DFT results

According to WC, SnO$_{2}$ (P3$_{2}$21, No. 154) has a V/N of 17 Å^3/atom. In experiments on SnO2 (P42/mnm), the volume is 11.91 Å³/atom (diffraction).